[MACE-MPA-0 (machine-learned potential)] HfTi3Se8 (space group No. 121): E_f = -0.83 eV atom⁻¹
[r2SCAN+rVV10] Sc6BN7 (space group No. 12): E_f = -1.64 eV atom⁻¹
[DFT-PBEsol] HfSiO4 (space group No. 3) (remark: doubtful): E_f = -3.10 eV atom⁻¹; vs measured: HfSiO4 (I41/amd): formation enthalpy -3.542 eV/atom (powder, 298 K, drop solution calorimetry)
[revPBE] Sr2Ta2O7 (space group No. 227) (remark: doubtful: it includes the strain energy of another functional's geometry): E_f = -2.97 eV atom⁻¹
[rev-vdW-DF2] rock-salt BN: E_f = 0.37 eV atom⁻¹; vs measured: BN (phase not stated): formation enthalpy -252 kJ/mol (298 K)
[DFT-PBEsol] WSeTe, atomically thin sheet: E_f = -0.29 eV atom⁻¹
[PBE+D3] Hg3Zn3SeTe5 (space group P3m1) (remark: doubtful: it includes the strain energy of another functional's geometry): E_f = -0.23 eV atom⁻¹
[DFT-PBEsol] fluorite-type LaH2 (space group No. 225), started as I4/mmm: E_f = -0.68 eV atom⁻¹; vs measured: formation enthalpy -207.5 kJ/mol, or -0.7169 eV/atom